Calculated properties

In experiments on unstrained SnCdLi2S4 (Pmn21), the volume is 22.48 Å³/atom (296 K, diffraction). DFT (r2SCAN) predicts that wurtz-stannite SnCdLi2S4 (+1.5% (010) biaxial strain) has a volume of 23.1 Å³/atom.